| formula | symmetry | system | theory | remark | result | expt. |
|---|---|---|---|---|---|---|
| NbN | I41md | -1% biaxial strain in the (100) plane | PBE | - | volume per atom 11 A^3/atom | unstrained NbN (Fm-3m): volume = 10.52 Å³/atom (diffraction) |
| InVTe4 | P21/m | no spin | PBE | doubtful: it includes the strain energy of another functional's geometry | energy relative to the ferromagnetically initialized configuration 271.3 meV per V atom | - |